According to r²SCAN+rVV10, RbLiCdTe2 in I-4m2 has an energy of formation of -1.02 eV/atom.

According to r²SCAN+U, FeAlTiO5 in Cmc21 has a density of 4.05 g/cm³ and an energy above competing phases of 37 meV/atom.

In the lab, MnMoO4 (C2/m) shows a density of 4.05 g/cm³ (α, 297 K, pycnometry). According to HSE06, α-manganese molybdate in C2/m has a calculated least direct gap of 3.81 eV, a density of 4.12 g/cm³ and an energy above competing phases of -101 meV/atom.

At the HSE06 level, MgZnSe2 in P-4m2 shows a calculated least direct gap of 2.94 eV.

At the PBEsol+DMFT at 600 K with a fixed double counting level, Mn2Fe7 in P-3m1 shows a magnetic ions' share of the states at the poorer edge of the gap by DMFT, taken as 0 if there is no gap or a wide band sets it of 0.00 % and a mean lasting moment of the Mn atoms by DMFT of 3.08 μB.

According to HSE06, Gd4SnSe3 in R-3m has a density of 7.72 g/cm³ and an energy above competing phases of 53 meV/atom.

Experiment gives YOF (R-3m) a band gap of 7.2 eV (powder). At the HSE06 level, rhombohedral yttrium oxyfluoride in R-3m shows a calculated band gap of 6.64 eV.

At the r2SCAN level, Tc3Ir in P63/mmc shows a net moment of 0.00 μB/atom.

In experiments on SrCu2O2 (I41/amd), the density is 5.54 g/cm³ (single crystal, X-ray density, X-ray diffraction). According to r2SCAN, SrCu2O2 in I41/amd has a density of 5.61 g/cm³, an energy above competing phases of 29 meV/atom and a cohesive energy of 4.58 eV/atom.

According to r2SCAN, monoclinic double perovskite Sr2CaMoO6 has a net moment of 0.00 μB/atom.

According to HSE06, SrMg2N2 in P-3m1 has a calculated least direct gap of 2.96 eV.

At the r2SCAN level, Cu4SnP10 in R3m shows a calculated band gap of 0.59 eV.